Simulation summary

HSEsol gives CsScSn₂Te₆ [P1, No. 1] a theoretical min. direct gap of 1.65 eV and a calculated density of 5.03 g/cm3. HSE06 hybrid DFT gives La2ICl2 [C2/m] a theoretical min. direct gap of 0.85 eV. HSE06 hybrid DFT gives KMo₂OF₅ [I222, No. 23] a theoretical min. direct gap of 3.16 eV. HSE06 hybrid DFT gives RbIrF₄ [C2/c, No. 15] a theoretical min. direct gap of 3.23 eV. HSE06 hybrid DFT gives Rb₃Na₂Y₅O₁₀ [C2/m, No. 12] a theoretical min. direct gap of 5.24 eV. r2SCAN+U+rVV10 gives FeMoBr₂Cl₄ [C2/c, No. 15] a theoretical min. direct gap of 1.76 eV. HSE06 hybrid DFT gives NaBiW₂O₈ [P2/c, No. 13] a theoretical min. direct gap of 4.04 eV, a theoretical band gap with SOC of 3.68 eV, a calculated density of 7.64 g/cm3 and an E_compound − E_competing phases of 6 meV/atom. Experimentally, NaBiW2O8 (alloy, I41/a) has a band gap of 3.47 eV (optical absorption) and a band gap of 3.5 eV (300 K, optical transmission). r2SCAN+rVV10 predicts that Zn4Te3S [P-43m] has a theoretical min. direct gap of 1.55 eV. DFT (PBE) predicts that H3Si2BO4 [I41] has a theoretical min. direct gap of 6.37 eV. PBE+D3 gives P2NH3S2 [P1] a theoretical min. direct gap of 2.33 eV. HSE06 hybrid DFT gives LaAcCl₆ [P2₁/m, No. 11] a theoretical min. direct gap of 5.98 eV. HSE06 hybrid DFT predicts that RbBiClF₆ [P1̄, No. 2] has a theoretical min. direct gap of 2.35 eV. HSE06 hybrid DFT gives IrTe₂Cl [Pca2₁, No. 29] a theoretical min. direct gap of 1.92 eV. HSE06 hybrid DFT gives KNbWO₆ [Imma, No. 74] a theoretical min. direct gap of 4.35 eV. r2SCAN+rVV10 gives NbI₂ [F4̄3m, No. 216] a theoretical min. direct gap of 1.25 eV. HSE06 hybrid DFT gives Ba₂ZrO₃(TeO₃) [R3, No. 146] a theoretical min. direct gap of 3.92 eV, a calculated density of 6.17 g/cm3 and an E_compound − E_competing phases of 160 meV/atom. HSE06 hybrid DFT predicts that Cs₃Ba₂SbBr₄ [R3̄m, No. 166] has a theoretical min. direct gap of 1.69 eV. HSE06 hybrid DFT predicts that RbNiCl₃ [Pm3̄m, No. 221] has a theoretical min. direct gap of 3.52 eV. HSE06 hybrid DFT gives Cs₂CuF₆ [I4/mmm, No. 139] a theoretical min. direct gap of 2.15 eV. HSE06 hybrid DFT gives K₂HgI₄ [Fd3̄m, No. 227] a theoretical min. direct gap of 2.64 eV. HSE06 hybrid DFT gives Cs₅S₂Cl [P2₁/c, No. 14] a theoretical min. direct gap of 3.09 eV. r2SCAN0 predicts that YAlF6 [Fm-3m] has a theoretical min. direct gap of 10.82 eV, a calculated density of 3.09 g/cm3 and an E_compound − E_competing phases of 41 meV/atom. HSE06 hybrid DFT predicts that Ba₃LaTa₃O₁₂ [R3m, No. 160] has a theoretical min. direct gap of 4.77 eV. HSE06 hybrid DFT predicts that Rb₂PaTaSe₆ [Fm3̄m, No. 225] has a theoretical min. direct gap of 0.34 eV and a theoretical band gap with SOC of 0.15 eV. HSE06 hybrid DFT gives Ni₃Zr₄S₈ [Cm, No. 8] a theoretical min. direct gap of 0.65 eV. DFT (PBE) gives Pb2BeO3 [P321] a theoretical min. direct gap of 3.37 eV. r2SCAN+U predicts that CoGeF8 [P-1] has a theoretical min. direct gap of 1.23 eV. r2SCAN meta-GGA predicts that Na₂WTcO₆ [P2₁/m, No. 11] has a theoretical min. direct gap of 0.22 eV. HSE06 hybrid DFT predicts that WAsTe [R3̄m, No. 166] has a theoretical min. direct gap of 1.15 eV. DFT (PBE) predicts that Cs₂AgMnCl₆ [I4/mmm, No. 139] has a theoretical min. direct gap of 0.64 eV. optB86b-vdW gives PbFCl-type PbIF a theoretical min. direct gap of 1.78 eV. HSE06 hybrid DFT predicts that Rb₂PtTe [Cmcm, No. 63] has a theoretical min. direct gap of 2.11 eV.